First-principles data

In experiments on TlTe (I4/mcm), the volume is 32.37 Å³/atom (diffraction). TlTe [I4/mcm] was studied in DFT (PBE), where its volume equals 34 Å³ per atom.
Within r2SCAN meta-GGA, orthorhombic TaWO5 [Amm2] is found to have a density of states within about 0.2 eV of the Fermi level of 0.408 states/eV per atom.
Within DFT (PBEsol), tetragonal InAlPAs [P-4m2] (remark: doubtful: it includes the strain energy of another functional's geometry) is found to have a formation energy of -0.3 eV per atom.
In2Ga2AlN5 [R3m] was studied in DFT (PBEsol), where its density equals 6.054 g/cm³, its mean distance to the nearest neighbour equals 1.960 Å, its lattice constant a equals 3.296 Å, its lattice constant c equals 40.77 Å and its mean distance from the N site to its 4 nearest neighbours equals 2.028 Å.